Simulation summary

Sr2Sb in I4/mmm / PET-MAD-S 1.6 (machine-learned potential) / mean atomic volume: 37.2 Å³ per atom [observed: volume = 36.29 Å³/atom (diffraction)]
Cs2BaI4(100) slab in C2/m, 13.4 Å film / r²SCAN / avg. NN distance r_NN: 3.567 Å / slab thickness d between the centres of the outermost atoms: 11.83 Å / minimum atomic pair distance r_min: 3.416 Å
In2GaAs2Sb in I-4m2, (100) surface, 6.4 Å film / vdW-DF2 / E_vac − E_VBM: 4.83 eV
CsHgBiF6 in P312, neutral vacancy on the F sublattice, 27-atom cell / PBE0 (remark: doubtful: the result may have an error that comes from the set-up or the analysis) / largest local magnetic moment (spin contribution): 0.245 μ_B
ordered Sc4CNSe0.5S1.5 in C2/m / PET-OMAD-S (machine-learned potential) / arithmetic mean of the Voigt and Reuss shear moduli: 98.99 GPa / VRH Young's modulus: 237.5 GPa / highest zone-center phonon frequency of the computed cell: 536.4 cm⁻¹ / mixing enthalpy with respect to P2/m Sc4CNSe2 and P2/m Sc4CNS2: 7.005 meV per atom / polycrystalline Poisson's ratio ν (Hill average): 0.200 / aggregate compressional wave velocity V_P: 7.944 km/s
Sr3PtSn3 in P-1, La replacing Sr (15-fold site), 1 in 12 / r2SCAN+SOC (remark: doubtful: the average over energy may be far from the value at the Fermi level itself, and can even change the other way) / DOS near E_F (about ±0.4 eV): 0.388 states/eV per atom
VMn3Te8 in R-3m, nanosheet, 2 layers / HSE06 / workfunction: 5.20 eV
NaGaO2, (010)-cut slab, about 7 Å thick, with K for the outermost Na / HISS / calculated band-gap energy: 4.84 eV